| Compound | Space group | System | Theory | Remark | Result | observed |
|---|---|---|---|---|---|---|
| RbKCl2 | No. 123 | ε_[001] = -1.6%, uniaxial | PBE | - | E(ε) − E(0) 1.176 meV per atom; stress along the uniaxial loading direction (positive for tension) -0.696 GPa | - |
| InGaSeTe | No. 156 | - | LDA | doubtful: it includes the strain energy of another functional's geometry | formation energy from the elements -0.37 eV per atom | - |
| Pb2SeCTe5 | No. 156 | - | r2SCAN+rVV10 | - | formation energy from the elements 0.38 eV per atom | - |
| RuCoIr | No. 107 | - | PBE | doubtful: it includes the strain energy of another functional's geometry | formation energy from the elements 0.09 eV per atom | - |
| MgZn4O5 | No. 12 | uniaxial ε_[001] = +2.25%, ε⊥ = 0 | r2SCAN | - | average nearest-neighbour interatomic distance 2.131 Å; minimum first-shell distance around O 2.122 Å; longest O bond length in the first coordination shell 2.162 Å | - |
| HfTaAlC | No. 164 | P-3m1 atomic arrangement with 0% mixed pairs | PET-OMAD-S (machine-learned potential) | - | mean atomic volume 15.2 Å^3/atom | - |
| α-Ta2C | P-3m1 | - | SCAN | - | calculated electronic band gap 0.00 eV | band gap 0 eV (a metal, no gap) |
| stannic oxide | No. 154 | - | PBEsol | - | C11 12.81 GPa; C12 13.34 GPa; C13 7.24 GPa; C33 40.49 GPa; C44 0.33 GPa | - |
| WMoO4 | Cmmm | at 8 GPa | PBEsol | - | DOS within ~0.2 eV of EF 0.273 states/eV per atom | - |
| GaN | P63/mmc | - | r2SCAN+D3(BJ) | doubtful: it includes the strain energy of another functional's geometry | formation energy from the elements -0.12 eV per atom | GaN (P63mc): formation enthalpy -100 kJ/mol |
| titanium digermanide | No. 71 | lattice parameters set to TiSi2 values | LDA | - | total density of states (TDOS) at EF 0.453 states/eV per atom; average Fermi velocity 6.472 10⁵ m/s | - |
| PtSSe | - | two-dimensional crystal, biaxial strain ε∥ = -2% | PW91 | doubtful | electron affinity 4.75 eV | - |